{"formula": "Nb4MoSi3C8", "sg": "P3m1", "case": "-1.6% biaxial strain in the (0001) plane", "xc": "SOGGA", "density of states within about 0.4 eV of the Fermi level [states/eV per atom]": 0.463}
{"formula": "C6H10N22O4", "sg": "P-1", "case": "pressurized to 1.5 GPa", "xc": "PET-OMAD-S+D3(BJ) (machine-learned potential)", "volume [Å³/atom]": 8.8, "lab value": "C6H10N22O4 (P-1) at ambient pressure: volume = 10.11 Å³/atom (173 K, diffraction)"}
{"formula": "C18H10S2", "sg": "P21/c", "xc": "PET-OMAD-S+D3(BJ) (machine-learned potential)", "lowest optical phonon at the zone centre (negative if imaginary) [cm⁻¹]": 53.60}
{"formula": "TlInCl6", "sg": "C2", "case": "-3.6% biaxial strain in the (001) plane", "xc": "M05", "computed band gap [eV]": 5.01}